When L12 ZrAl₃ is calculated with DFT (r2SCAN), the enthalpy of formation is -0.50 eV atom⁻¹. Experimentally, ZrAl3 (I4/mmm) has a formation enthalpy of -196 kJ/mol, or -0.5079 eV/atom (Knudsen effusion).